TaVMo6 in Cmmm; DFT-r2SCAN; modulus of rigidity: 113 GPa; tensile modulus: 294 GPa; Poisson's coefficient ν: 0.31; calculated density: 10.8 g cm⁻³; incompressibility K: 256 GPa; A_U: 0.36
Mg3Ir2PtIn3 in P-62m; DFT-r2SCAN; modulus of rigidity: 44.8 GPa; tensile modulus: 119 GPa; Poisson's coefficient ν: 0.33; calculated density: 10.4 g cm⁻³; incompressibility K: 114 GPa; A_U: 0.19
NiGaGe in R-3m; DFT-r2SCAN; modulus of rigidity: 41.1 GPa; tensile modulus: 111 GPa; Poisson's coefficient ν: 0.35; calculated density: 7.49 g cm⁻³; incompressibility K: 120 GPa; A_U: 0.38
beta-Cd2(OH)3Cl; DFT-r2SCAN; modulus of rigidity: 14.7 GPa; tensile modulus: 38.8 GPa; Poisson's coefficient ν: 0.32; calculated density: 4.10 g cm⁻³; incompressibility K: 36.0 GPa; A_U: 0.60
NaBS2 in R-3c; DFT-r2SCAN; modulus of rigidity: 6.8 GPa; tensile modulus: 18.4 GPa; Poisson's coefficient ν: 0.36; calculated density: 1.99 g cm⁻³; incompressibility K: 21.2 GPa; A_U: 0.41
Mg2GeO4 in Imma; DFT-r2SCAN; modulus of rigidity: 83.6 GPa; tensile modulus: 214 GPa; Poisson's coefficient ν: 0.28; calculated density: 4.26 g cm⁻³; incompressibility K: 163 GPa; A_U: 0.95 [experiment: Mg2GeO4 (Pnma): bulk modulus = 120 GPa (Brillouin spectroscopy); Mg2GeO4 (olivine, Pnma): density = 4.04 g/cm³; Mg2GeO4 (spinel, Fd-3m): shear modulus = 110 GPa (single crystal, 298 K)]
Ti2Mo2Ru in I4/mmm; DFT-r2SCAN; modulus of rigidity: 108 GPa; tensile modulus: 278 GPa; Poisson's coefficient ν: 0.29; calculated density: 8.51 g cm⁻³; incompressibility K: 216 GPa; A_U: 0.34
MgFeSi2O6 in C2/c; r²SCAN+U; modulus of rigidity: 52.0 GPa; tensile modulus: 137 GPa; Poisson's coefficient ν: 0.31; calculated density: 3.47 g cm⁻³; incompressibility K: 120 GPa; A_U: 0.49
CaCo2Ge2 in I4/mmm; DFT-r2SCAN; modulus of rigidity: 68.1 GPa; tensile modulus: 162 GPa; Poisson's coefficient ν: 0.19; calculated density: 6.29 g cm⁻³; incompressibility K: 86.4 GPa; A_U: 0.14
bowieite (Rh2S3); DFT-r2SCAN; modulus of rigidity: 87.2 GPa; tensile modulus: 222 GPa; Poisson's coefficient ν: 0.27; calculated density: 6.37 g cm⁻³; incompressibility K: 160 GPa; A_U: 0.27 [experiment: density = 6.4 g/cm³ (298 K)]
La2SbS5 in Pbam; DFT-r2SCAN; modulus of rigidity: 40.6 GPa; tensile modulus: 104 GPa; Poisson's coefficient ν: 0.28; calculated density: 5.05 g cm⁻³; incompressibility K: 75.2 GPa; A_U: 0.43
Ta6V7 in R-3m; DFT-r2SCAN; modulus of rigidity: 54.7 GPa; tensile modulus: 151 GPa; Poisson's coefficient ν: 0.38; calculated density: 11.8 g cm⁻³; incompressibility K: 208 GPa; A_U: 0.04